First-principles data

In₃Al₂Sb₃As₂ [No. 160], at 1.5 GPa by HISS (remark: doubtful) → theoretical smallest direct gap 0.477 eV
BeIn₂SiN₄ [No. 121] by r2SCAN meta-GGA (remark: without LO-TO splitting) → top optical phonon 757 cm-1
PdCu2 [C2/m], at 2 GPa by DFT (PBEsol) → lowest optical phonon at the zone centre (negative if imaginary) 113.0 cm⁻¹
In₂Al₄N₃As₃ [No. 156], using the In₂Al₄N₃P₃ cell parameters by MACE-MPA-0 (machine-learned potential) → lowest optical phonon at the zone centre (negative if imaginary) 39.85 cm⁻¹
SrO [No. 136] by evGW0@r²SCAN → theoretical smallest direct gap 3.925 eV; vs expt.: SrO (NaCl type, Fm-3m): smallest direct gap 5.79 eV (single crystal, 2 K, direct gap at X point)
Sc₂PdCu [No. 123], using the Sc₂PdAg cell parameters by r²SCAN+rVV10 → density of states within about 0.2 eV of the Fermi level 0.748 states/eV per atom, mean Fermi velocity 4.976 10⁵ m/s
GaAl₃N₄ [No. 160], ε_biax = -2% in the (0001) plane by GW (G0W0@PBE) → theoretical smallest direct gap 4.677 eV; vs expt.: Al0.75Ga0.25N (alloy, wurtzite, P63mc): band gap 5.25 eV (film, 300 K, deep-UV photoluminescence)
Be₂CdSSe₂ [No. 36], using the Be₂ZnSSe₂ cell parameters by PBE0 → theoretical smallest direct gap 4.546 eV
L12 VPd₃, ε_biax = +2.4% in the (111) plane by HSE06 hybrid DFT (remark: not the ground state) → density of states within about 0.2 eV of the Fermi level 0.390 states/eV per atom, spin polarisation near the Fermi level 11.29 %, largest spin moment on one atom 1.929 μB, energy relative to the unstrained cell -2.828 meV/atom, mean in-plane stress, positive in tension 7.476 GPa
akimotoite (MgSiO₃) [No. 148], +2.25% shear, axes [112̄0] and [0001] by HSE06 hybrid DFT → lowest optical phonon at the zone centre (negative if imaginary) 283.8 cm⁻¹
PtPd2 [P-3m1], +2% biaxial strain in the (0001) plane by SevenNet-0 (machine-learned potential) → energy relative to the unstrained cell 11.56 meV/atom, mean in-plane stress, positive in tension 5.546 GPa
monoclinic WO₃ [No. 14] by HSE06 hybrid DFT (remark: doubtful: this method may have relaxed the cell to another structure than the given one; without LO-TO splitting) → top optical phonon 1113 cm-1
Y₂AuIn [No. 123] by r²SCAN+rVV10+SOC (remark: doubtful) → mean Fermi velocity 5.119 10⁵ m/s
Ca₂NI [No. 194], ε_biax = +1% in the (101̄0) plane by HSE06 hybrid DFT → theoretical band gap 3.41 eV
ScPt₂Ga [No. 119] by DFT (PBEsol) → elastic constant C13 134.1 GPa, elastic constant C33 244.5 GPa, elastic constant C44 43.21 GPa, Drude plasma energy (mean over directions) 4.880 eV, Drude plasma energy (in the basal plane) 5.230 eV, Drude plasma energy (along c) 4.091 eV
MgPd₂Cd [No. 225], using the MgPd₂Cu cell parameters by r²SCAN+D3(BJ)-ATM → density of states within about 0.2 eV of the Fermi level 0.356 states/eV per atom, mean Fermi velocity 8.650 10⁵ m/s, Drude plasma energy (mean over directions) 7.828 eV, resistivity times mean free path, ρλ (mean over directions) 8.221 10⁻¹⁶ Ω m²
Ga₂Al₂N₃P [No. 156] by PET-OMat-S (machine-learned potential) → energy of formation -0.70 eV/atom
L-Mg₂NF by r2SCAN meta-GGA → lowest optical phonon at the zone centre (negative if imaginary) 116.8 cm⁻¹, mean lattice thermal conductivity at 300 K 16.96 W/(m K), lattice thermal conductivity across the c axis at 300 K 19.19 W/(m K), lattice thermal conductivity along the c axis at 300 K 12.49 W/(m K), mean lattice thermal conductivity at 300 K with a single isotope of each element 17.32 W/(m K)
BaPd₃Ga₂ [No. 191] by BEEF-vdW → energy of formation -0.74 eV/atom
Cd₅Cu [No. 47], using the Ag₅Cu cell parameters by SG4 → density of states within about 0.2 eV of the Fermi level 0.284 states/eV per atom
Fe₂AlSi₂ [No. 164] by r2SCAN meta-GGA (remark: without LO-TO splitting) → top optical phonon 447 cm-1
SrIr₂O₆ [No. 162] by MACE-MPA-0 (machine-learned potential) → shear modulus (Hill average) 29.94 GPa, Young's modulus (Hill average) 80.16 GPa, elastic constant C11 168.7 GPa, elastic constant C12 101.2 GPa, elastic constant C13 51.45 GPa, elastic constant C33 81.53 GPa
CdSnSe₂ [No. 123] by LDA (VWN) → density of states within about 0.2 eV of the Fermi level 0.206 states/eV per atom
HfTaGaC [P-3m1] by MACE-MPA-0 (machine-learned potential) → lowest optical phonon at the zone centre (negative if imaginary) 54.20 cm⁻¹
Sc2TiGeN [P4/mmm] by r2SCAN meta-GGA (remark: doubtful: a missing or small moment may come from starting with too little spin, or none) → energy of formation -1.19 eV/atom
ZrTi₂B₆ [No. 166], using the Ti₂GaB₆ cell parameters by r2SCAN meta-GGA → lowest optical phonon at the zone centre (negative if imaginary) 296.9 cm⁻¹
Ag₂Ni₅ [No. 139] by r2SCAN meta-GGA (remark: doubtful; without LO-TO splitting) → top optical phonon 276 cm-1
Ga₄AlAs₂Sb₃ [No. 44] by r2SCAN meta-GGA → mean electron mass 0.05 m_e
CuCrO₂ [No. 63], uniaxial strain ε = +3% along [100] by PBEsol+DMFT → largest lasting moment of a d shell in the paramagnet 2.905 μB, largest instantaneous moment of a d shell 3.052 μB
BaCaAuSb [F-43m] by PET-OMAD-S (machine-learned potential) → energy of formation -0.85 eV/atom
ZrTiSe₃S₃ [No. 6] by r²SCAN+D3(BJ) → mean distance from S to its nearest neighbour 2.336 Å, mean distance from Se to its nearest neighbour 2.331 Å
cubic Nb₃Sn, uniaxial strain ε = -1.6% along [001] by HSE06 hybrid DFT → theoretical band gap 0.00 eV; vs expt.: unstrained Nb3Sn (A15, Pm-3n): band gap 0 eV (a metal, no gap)